{"compound": "NaVO3", "space_group": "Cc, #9", "experimental value": "NaVO3 (C2/c): band gap 3.1 eV (powder, 295 K, diffuse reflectance)", "method": "r2SCAN+rVV10", "calculated band-gap energy [eV]": 2.35}
{"compound": "ThHf8Se18", "space_group": "R-3m, #166", "method": "hybrid DFT (HSE06)", "calculated band-gap energy [eV]": 1.41}
{"compound": "Cd3Te2S", "space_group": "Cmc21, #36", "method": "G0W0 with spin-orbit coupling", "calculated band-gap energy [eV]": 1.74}
{"compound": "W3MoC3", "space_group": "P63mc, #186", "method": "DFT (r2SCAN)", "calculated band-gap energy [eV]": 0.00}